Task: estimate the r²SCAN result for rock-salt ZnTe (Fm-3m, no. 225).
Answer: V/N 23.4 Å^3/atom
Measurements on ZnTe (F-43m) find a volume of 28.08 Å³/atom (diffraction).

Q: What does LDA give for tetragonal Ru2GeHf (P4/mmm, no. 123) (remark: doubtful)?
A: The DOS near EF (about ±0.2 eV) is 0.313 states/eV per atom.